DFT results

HSE predicts that the (100) ordered Sn0.25Si0.75 surface in Pmmn (hydrogen-terminated film, 12.1 Å thick) has a computed smallest direct gap of 1.620 eV. mBEEF gives the (010) Hg3Se2Te surface in Cc (film 20.0 angstroms in thickness) (remark: doubtful: the gap is so narrow that the bands may be crossed or inverted) a computed smallest direct gap of 0.112 eV. DFT-LDA gives the (110) In2Ag2GeO6 surface in C2/m (film 9.4 angstroms in thickness) a computed smallest direct gap of 0.831 eV. GGA-PBEsol predicts that the (010) surface of RbVO3 in Pbcm (5.7 Å film) has a computed smallest direct gap of 3.024 eV. In the lab, bulk RbVO3 (Pbcm) shows a band gap of 3.1 eV (powder, 295 K, diffuse reflectance). HSE gives the (010) Zn3Hg2Se4Te surface in R3m (film 6.3 angstroms in thickness) a computed smallest direct gap of 1.953 eV. HSE predicts that the (11-20) Zr3N4 surface in R-3m (film 6.8 angstroms in thickness) has a computed smallest direct gap of 2.212 eV. As measured, bulk Zr3N4 (cubic Th3P4 type, I-43d) has a band gap of 1.6 eV (direct; spectroscopy combined with theory, soft X-ray spectroscopy). HSE predicts that Rb2ZrCl4Br2 in C2/m has a computed smallest direct gap of 4.550 eV. Experiment gives Rb2ZrCl4Br2 (alloy, Fm-3m) an optical gap of 3.78 eV (optical band gap). v2-sregTM predicts that the (001) surface of α-cristobalite BeF2 in P41212 (9.9 Å film) has a computed smallest direct gap of 6.790 eV. HSE gives the (11-20) AuLaAsH surface in P3m1 (film 13.0 angstroms in thickness) a computed smallest direct gap of 0.978 eV. DFT-LDA predicts that the (100) SnZrO4 surface in I-4m2 (film 9.9 angstroms in thickness) has a computed smallest direct gap of 2.416 eV. HISS+SOC gives the (110) V2Sr2O7 surface in C2/m (film 5.9 angstroms in thickness) a computed smallest direct gap of 5.761 eV. Experimentally, bulk V2Sr2O7 (P-1) has a band gap of 2.97 eV (powder, UV-visible absorption edge). HSE12 gives ordered In0.5Ga0.5N in Pmc2_1 a computed smallest direct gap of 2.012 eV. In the lab, In0.5Ga0.5N (alloy, wurtzite, P63mc) shows a band gap of 1.75 eV (film, 295 K, optical absorption).